Task: estimate the r2SCAN+rVV10 shifted to the HSE06 gap result for monoclinic Br6 Cd1 Te1 in C2/m.
Answer: refractive index extrapolated to infinite wavelength 2.48, high-frequency dielectric constant 6.16, refractive index at 589 nm 2.81, birefringence Δn at long wavelengths 0.215, birefringence at a wavelength of 589 nm 0.390 and V_d 4.5

Q: What does r2SCAN+rVV10 shifted to the HSE06 gap give for monoclinic Br3 Ca1 Li1 in P2_1/m?
A: The refractive index extrapolated to infinite wavelength is 1.74, the high-frequency dielectric constant is 3.02, the refractive index at 589 nm is 1.77, the birefringence Δn at long wavelengths is 0.020, the birefringence at a wavelength of 589 nm is 0.022 and the V_d is 37.

Task: estimate the r2SCAN+rVV10 shifted to the HSE06 gap result for monoclinic H1 N3 in Cc.
Answer: refractive index extrapolated to infinite wavelength 1.77, high-frequency dielectric constant 3.13, refractive index at 589 nm 1.81, birefringence Δn at long wavelengths 0.532, birefringence at a wavelength of 589 nm 0.574 and V_d 29

Task: estimate the r2SCAN shifted to the HSE06 gap result for monoclinic Ce1 K2 O8 P2 in P2_1/c.
Answer: refractive index extrapolated to infinite wavelength 1.83, high-frequency dielectric constant 3.36, refractive index at 589 nm 1.93, birefringence Δn at long wavelengths 0.057, birefringence at a wavelength of 589 nm 0.080 and V_d 8.6

Task: estimate the r2SCAN shifted to the HSE06 gap result for tetragonal O4 Sn1 Ti1 in I-4m2.
Answer: refractive index extrapolated to infinite wavelength 2.07, high-frequency dielectric constant 4.30, refractive index at 589 nm 2.14, birefringence Δn at long wavelengths 0.021, birefringence at a wavelength of 589 nm 0.036 and V_d 22

Task: estimate the r2SCAN shifted to the HSE06 gap result for monoclinic Ca2 O17 P6 in P2_1.
Answer: refractive index extrapolated to infinite wavelength 1.51, high-frequency dielectric constant 2.28, refractive index at 589 nm 1.52, birefringence Δn at long wavelengths 0.029, birefringence at a wavelength of 589 nm 0.030 and V_d 80
When Ca2 O17 P6 (phase not stated) is measured, the refractive index is 1.511 (at 589 nm, middle principal value).

Task: estimate the r2SCAN shifted to the HSE06 gap result for trigonal O6 Pu1 Rh1 Sr1 in P-31c.
Answer: refractive index extrapolated to infinite wavelength 2.53, high-frequency dielectric constant 6.39, refractive index at 589 nm 2.71, birefringence Δn at long wavelengths 0.541, birefringence at a wavelength of 589 nm 0.609 and direct optical absorption onset E_onset at 1 μm⁻¹ 1.91 eV

Task: estimate the r2SCAN+rVV10 shifted to the HSE06 gap result for orthorhombic S1 Sn1 in P2_12_12_1.
Answer: refractive index extrapolated to infinite wavelength 3.29, high-frequency dielectric constant 10.8, refractive index at 589 nm 4.25, birefringence Δn at long wavelengths 0.189, birefringence at a wavelength of 589 nm 0.606 and direct optical absorption onset E_onset at 1 μm⁻¹ 1.94 eV
Experimentally, S1 Sn1 (Pnma) has an electronic permittivity of 19 (single crystal, along b, 300 K, oscillator fit to polarised far-infrared reflectivity). Experimentally, S1 Sn1 (orthorhombic) has a refractive index of 3.6 (single crystal, infrared, extrapolated to zero wavelength, excluding lattice and free-carrier parts, infrared reflection).

Q: What does r2SCAN+rVV10 shifted to the HSE06 gap give for monoclinic Cs3 Ga1 S3 in C2/m?
A: The refractive index extrapolated to infinite wavelength is 1.96, the high-frequency dielectric constant is 3.82, the refractive index at 589 nm is 2.02, the birefringence Δn at long wavelengths is 0.074, the birefringence at a wavelength of 589 nm is 0.088 and the V_d is 20.

Task: estimate the r2SCAN+rVV10 shifted to the HSE06 gap result for rhombohedral Cd1 Cs2 P2 Rb2 in R-3m.
Answer: refractive index extrapolated to infinite wavelength 2.28, high-frequency dielectric constant 5.22, refractive index at 589 nm 2.82, birefringence Δn at long wavelengths 0.461, birefringence at a wavelength of 589 nm 0.873 and direct optical absorption onset E_onset at 1 μm⁻¹ 2.10 eV

Q: What does r2SCAN+rVV10 shifted to the HSE06 gap give for C18H17N3O in P21?
A: The refractive index extrapolated to infinite wavelength is 1.80, the high-frequency dielectric constant is 3.25, the refractive index at 589 nm is 1.87, the birefringence Δn at long wavelengths is 0.253, the birefringence at a wavelength of 589 nm is 0.335 and the V_d is 14.

Task: estimate the r2SCAN+rVV10 shifted to the HSE06 gap result for trigonal Br6 Pu1 Rb1 Sr1 in P-31c.
Answer: refractive index extrapolated to infinite wavelength 1.64, high-frequency dielectric constant 2.70, refractive index at 589 nm 1.66, birefringence Δn at long wavelengths 0.018, birefringence at a wavelength of 589 nm 0.020 and V_d 45

Task: estimate the r2SCAN+rVV10 shifted to the HSE06 gap result for triclinic C10H12N4O2SZn in P-1.
Answer: refractive index extrapolated to infinite wavelength 1.91, high-frequency dielectric constant 3.64, refractive index at 589 nm 2.04, birefringence Δn at long wavelengths 0.597, birefringence at a wavelength of 589 nm 0.838 and direct optical absorption onset E_onset at 1 μm⁻¹ 2.95 eV

Task: estimate the r2SCAN shifted to the HSE06 gap + spin-orbit coupling result for Ba4Bi2O in I4/mmm.
Answer: refractive index extrapolated to infinite wavelength 3.13, high-frequency dielectric constant 9.78, refractive index at 589 nm 3.35, birefringence Δn at long wavelengths 0.224, birefringence at a wavelength of 589 nm 0.312 and direct optical absorption onset E_onset at 1 μm⁻¹ 0.63 eV

Q: What does r2SCAN shifted to the HSE06 gap give for orthorhombic B14 Na1 Sc1 in Imma?
A: The refractive index extrapolated to infinite wavelength is 3.03, the high-frequency dielectric constant is 9.19, the refractive index at 589 nm is 3.47, the birefringence Δn at long wavelengths is 0.235, the birefringence at a wavelength of 589 nm is 0.717 and the direct optical absorption onset E_onset at 1 μm⁻¹ is 2.16 eV.

Task: estimate the r2SCAN shifted to the HSE06 gap result for scheelite-type CsRuO4 in I41/a.
Answer: refractive index extrapolated to infinite wavelength 1.95, high-frequency dielectric constant 3.80, refractive index at 589 nm 1.87, birefringence Δn at long wavelengths 0.093, birefringence at a wavelength of 589 nm 0.126 and direct optical absorption onset E_onset at 1 μm⁻¹ 1.68 eV

Q: What does r2SCAN+rVV10 shifted to the HSE06 gap give for trigonal Ge1 I6 Sc1 Tl1 in P312?
A: The refractive index extrapolated to infinite wavelength is 2.37, the high-frequency dielectric constant is 5.62, the refractive index at 589 nm is 2.58, the birefringence Δn at long wavelengths is 0.069, the birefringence at a wavelength of 589 nm is 0.128 and the V_d is 7.0.

Q: What does r2SCAN+U shifted to the HSE06 gap give for cubic Ce1 O6 Ra2 Re1 in Fm-3m?
A: The refractive index extrapolated to infinite wavelength is 2.70, the high-frequency dielectric constant is 7.29, the direct optical absorption onset E_onset at 1 μm⁻¹ is 1.42 eV, the calculated onset energy in excess of the band gap E_g is 0.17 eV and the direct optical absorption onset E_onset at 10 μm⁻¹ is 1.48 eV.

Task: estimate the r2SCAN+rVV10 shifted to the HSE06 gap result for monoclinic Ba1 Hg2 Rb2 Se4 in C2/m.
Answer: refractive index extrapolated to infinite wavelength 2.41, high-frequency dielectric constant 5.80, refractive index at 589 nm 2.78, birefringence Δn at long wavelengths 0.170, birefringence at a wavelength of 589 nm 0.397 and direct optical absorption onset E_onset at 1 μm⁻¹ 1.75 eV

Task: estimate the r2SCAN+rVV10 shifted to the HSE06 gap result for rhombohedral Cr1 F6 in R-3.
Answer: refractive index extrapolated to infinite wavelength 2.08, high-frequency dielectric constant 4.31, refractive index at 589 nm 2.24, birefringence Δn at long wavelengths 0.007, birefringence at a wavelength of 589 nm 0.010 and V_d 8.2

Task: estimate the r2SCAN+rVV10 shifted to the HSE06 gap result for rhombohedral Bi1 In1 Se2 in R3m.
Answer: refractive index extrapolated to infinite wavelength 4.44, high-frequency dielectric constant 19.7, refractive index at 589 nm 4.91, birefringence Δn at long wavelengths 0.414, birefringence at a wavelength of 589 nm 0.045 and direct optical absorption onset E_onset at 1 μm⁻¹ 0.61 eV

Task: estimate the r2SCAN+U+rVV10 shifted to the HSE06 gap result for monoclinic Cl8 O2 Se4 Te3 W2 in Cc.
Answer: refractive index extrapolated to infinite wavelength 2.53, high-frequency dielectric constant 6.42, refractive index at 589 nm 2.99, birefringence Δn at long wavelengths 0.072, birefringence at a wavelength of 589 nm 0.330 and direct optical absorption onset E_onset at 1 μm⁻¹ 1.67 eV

Q: What does r2SCAN+rVV10 shifted to the HSE06 gap give for monoclinic Ba2 Rb3 S6 U1 in C2/m?
A: The refractive index extrapolated to infinite wavelength is 2.03, the high-frequency dielectric constant is 4.13, the refractive index at 589 nm is 2.12, the birefringence Δn at long wavelengths is 0.061, the birefringence at a wavelength of 589 nm is 0.075 and the V_d is 15.

Q: What does r2SCAN+rVV10 shifted to the HSE06 gap give for tetragonal Cs4 S5 U1 in I4?
A: The refractive index extrapolated to infinite wavelength is 2.07, the high-frequency dielectric constant is 4.31, the refractive index at 589 nm is 2.25, the birefringence Δn at long wavelengths is 0.130, the birefringence at a wavelength of 589 nm is 0.182 and the direct optical absorption onset E_onset at 1 μm⁻¹ is 2.50 eV.

Task: estimate the r2SCAN+U+rVV10 shifted to the HSE06 gap result for monoclinic Ba1 Fe2 I8 in C2/m.
Answer: refractive index extrapolated to infinite wavelength 2.13, high-frequency dielectric constant 4.55, refractive index at 589 nm 2.48, birefringence Δn at long wavelengths 0.102, birefringence at a wavelength of 589 nm 0.218 and direct optical absorption onset E_onset at 1 μm⁻¹ 2.33 eV

Q: What does r2SCAN+U shifted to the HSE06 gap give for monoclinic Dy2 O5 V1 in P2_1/c?
A: The refractive index extrapolated to infinite wavelength is 1.97, the high-frequency dielectric constant is 3.89, the refractive index at 589 nm is 2.01, the birefringence Δn at long wavelengths is 0.133, the birefringence at a wavelength of 589 nm is 0.142 and the V_d is 31.

Q: What does r2SCAN+U shifted to the HSE06 gap give for tetragonal Fe1 O4 Sb2 in P4_2/m?
A: The refractive index extrapolated to infinite wavelength is 2.15, the high-frequency dielectric constant is 4.63, the refractive index at 589 nm is 2.27, the birefringence Δn at long wavelengths is 0.053, the birefringence at a wavelength of 589 nm is 0.079 and the direct optical absorption onset E_onset at 1 μm⁻¹ is 2.63 eV.

Q: What does r2SCAN shifted to the HSE06 gap give for Ba2MgRe2N6 in R-3m?
A: The refractive index extrapolated to infinite wavelength is 2.36, the high-frequency dielectric constant is 5.55, the refractive index at 589 nm is 2.48, the birefringence Δn at long wavelengths is 0.294, the birefringence at a wavelength of 589 nm is 0.312 and the direct optical absorption onset E_onset at 1 μm⁻¹ is 3.25 eV.

Q: What does r2SCAN+U shifted to the HSE06 gap give for monoclinic Ba2 Ce1 Nb1 O6 in C2/m?
A: The refractive index extrapolated to infinite wavelength is 2.03, the high-frequency dielectric constant is 4.13, the refractive index at 589 nm is 2.09, the birefringence Δn at long wavelengths is 0.018, the birefringence at a wavelength of 589 nm is 0.033 and the direct optical absorption onset E_onset at 1 μm⁻¹ is 4.41 eV.

Q: What does r2SCAN+U shifted to the HSE06 gap give for orthorhombic F5 Fe1 Rb2 in Pnma?
A: The refractive index extrapolated to infinite wavelength is 1.50, the high-frequency dielectric constant is 2.25, the refractive index at 589 nm is 1.51, the birefringence Δn at long wavelengths is 0.004, the birefringence at a wavelength of 589 nm is 0.005 and the V_d is 55.

Task: estimate the r2SCAN shifted to the HSE06 gap result for tetragonal Np1 O6 Rb2 Tl1 in I4/mmm.
Answer: refractive index extrapolated to infinite wavelength 2.05, high-frequency dielectric constant 4.22, refractive index at 589 nm 2.12, birefringence Δn at long wavelengths 0.041, birefringence at a wavelength of 589 nm 0.061 and V_d 19

Q: What does r2SCAN shifted to the HSE06 gap give for monoclinic Bi1 Gd3 O3 in C2/m?
A: The refractive index extrapolated to infinite wavelength is 3.15, the high-frequency dielectric constant is 9.95, the refractive index at 589 nm is 3.58, the birefringence Δn at long wavelengths is 0.821, the birefringence at a wavelength of 589 nm is 0.910 and the direct optical absorption onset E_onset at 1 μm⁻¹ is 0.96 eV.